Simulation summary

compound & system & functional & theoretical E$_g$^dir [eV] & measured \\
\hline
rock-salt CsI(001) surface & 11.4 Å thick film & HSE06 & 4.905 & bulk CsI (Pm-3m): band gap = 6.2 eV \\